I-42d ZnSnAs2(110) on C2/m MgMoO4(110) by r2SCAN+rVV10 → interfacial work of separation 0.288 J m-2, shortest interatomic distance across the interface 2.29 Å, interface dipole potential step ΔV 0.397 eV
IrGe(001) [Pnma]/KAgO(110) [I4/mmm] interface, lattice match 2 by r2SCAN+rVV10 (remark: this method failed a lab check: work of separation) → interfacial work of separation 0.926 J m-2
ZnₓCd₁₋ₓSe (x = 0.5)/CdSe heterostructure (substrate: InP(001)) by HSE06 with spin–orbit coupling → ΔE_c (second layer relative to the first layer) -0.348 eV, ΔE_v (first layer relative to the second layer) -0.0988 eV, calculated energy gap of the first layer 1.75 eV, calculated energy gap of the second layer 1.30 eV
AlN(112̄0) [P6₃mc]/HfO₂(100) [P4₂/nmc] heterojunction by r2SCAN+rVV10 with HSE06 band edges → ΔE_v (film relative to the substrate) 1.35 eV, ΔE_c (film relative to the substrate) 0.691 eV
Ag₂ZnSiS₄(010) [Pc]/Ba₂TiO₄(001) [P2₁/c] heterojunction by r2SCAN+rVV10 with HSE06 band edges → ΔE_v (film relative to the substrate) 0.480 eV, ΔE_c (film relative to the substrate) -2.30 eV
CrSi₂ (chromium disilicide) (I4/mmm, #139) by r2SCAN → volume per atom 11.6 A^3/atom; vs expt.: CrSi2 (P6422): volume 12.02 Å³/atom (diffraction)
1L-PbI₂/1L-PtSSe by r2SCAN+rVV10 → interlayer adhesion energy 10.6 meV/Å^2, interlayer distance 3.68 Å, potential step due to the interface dipole -0.0635 eV
In₀.₄₃₇₅Al₀.₄₃₇₅Ga₀.₁₂₅As₀.₅P₀.₁₂₅Sb₀.₃₇₅/Hg₀.₂₅Zn₀.₅₆₂₅Cd₀.₁₈₇₅S₀.₃₇₅Te₀.₆₂₅ heterostructure (substrate: InP(110)) by HSE06 with spin–orbit coupling → ΔE_v (first layer relative to the second layer) 0.357 eV, calculated energy gap of the first layer 1.11 eV, calculated energy gap of the second layer 1.19 eV
VN(100) [Fm3̄m]/CsCuO(110) [Cmcm] interface by r2SCAN+rVV10 (remark: this method failed a lab check: work of separation) → interfacial work of separation 0.334 J m-2
Fm-3m SrCl2(111) on R-3c Al2O3(0001) by r2SCAN+rVV10 with HSE06 band edges → ΔE_v (film relative to the substrate) -1.19 eV, ΔE_c (film relative to the substrate) -2.74 eV
Ag(100) [Fm3̄m]/LaYO₃(100) [Pnma] interface by r2SCAN+rVV10 → shortest interatomic distance across the interface 2.34 Å, interface dipole potential step ΔV 1.16 eV
R3m BaTiO3(11-20) on F-43m InP(110) by r2SCAN+rVV10 → interfacial work of separation 1.13 J m-2, shortest interatomic distance across the interface 2.21 Å, interface dipole potential step ΔV -1.87 eV
ZrB₂(101̄1) [P6/mmm]/CuGaO₂(011̄2) [R3̄m] interface by r2SCAN+rVV10 (remark: this method failed a lab check: work of separation) → interfacial work of separation 1.65 J m-2
GaAs/In0.375Al0.625P on In0.375Al0.625P(110) by HSE06 with spin–orbit coupling → ΔE_c (second layer relative to the first layer) 0.00656 eV, ΔE_v (first layer relative to the second layer) 0.848 eV, calculated energy gap of the first layer 1.35 eV, calculated energy gap of the second layer 2.20 eV
MgS (magnesium sulphide) (F4̄3m, #216) by r2SCAN+rVV10 → volume per atom 22.5 A^3/atom; vs expt.: MgS (Fm-3m): volume 17.61 Å³/atom (diffraction)
Y₅Ge₃(101̄0) [P6₃/mcm]/Cu(110) [Fm3̄m] interface, lattice match 2 by r2SCAN+rVV10 → interfacial work of separation 3.03 J m-2, shortest interatomic distance across the interface 2.64 Å, work function of the film minus that of the substrate -1.49 eV
Na₂S₅(110) [Pnma]/CuInS₂(110) [I4̄2d] interface by r2SCAN+rVV10 → interfacial work of separation 0.441 J m-2, shortest interatomic distance across the interface 2.27 Å, interface dipole potential step ΔV -1.38 eV
1L-YOI/1L-MoSTe by r2SCAN+rVV10 with HSE06 band edges (remark: this method failed a lab check: barrier for holes) → ΔE_v (bottom layer relative to the top layer) 2.13 eV
Au(110) [Fm3̄m]/LaOS(111) [Cmce] interface, lattice match 2 by r2SCAN+rVV10 → shortest interatomic distance across the interface 2.49 Å, interface dipole potential step ΔV 2.32 eV
Al₂O₃(011̄2) [R3̄c]/HfO₂(001) [Pbca] interface by r2SCAN+rVV10 → interfacial work of separation 3.09 J m-2, shortest interatomic distance across the interface 1.77 Å, interface dipole potential step ΔV -1.19 eV
LaSF(101) [P4/nmm]/BaTiO₃(100) [P4mm] heterojunction, lattice match 2 by r2SCAN+rVV10 with HSE06 band edges → ΔE_v (film relative to the substrate) 0.916 eV, ΔE_c (film relative to the substrate) -0.0155 eV
Cu(111) [Fm3̄m]/RbAgO(110) [I4/mmm] interface by r2SCAN+rVV10 with HSE06 band edges (remark: this method failed a lab check: a barrier's change between two metals on one substrate) → electron Schottky barrier 0.703 eV, hole Schottky barrier 2.18 eV
Au₃Nb/HfO₂ interface by r2SCAN (remark: a learned potential made the glass) → work function of the separated electrode 4.68 eV, work of separation with slabs frozen at the interface geometry 0.827 J m-2
AlAs/InₓAl₁₋ₓAs (x = 0.125) heterostructure (substrate: AlAs(001)) by HSE06 with spin–orbit coupling → ΔE_c (second layer relative to the first layer) 0.0360 eV, ΔE_v (first layer relative to the second layer) -0.138 eV, calculated energy gap of the first layer 1.99 eV, calculated energy gap of the second layer 1.89 eV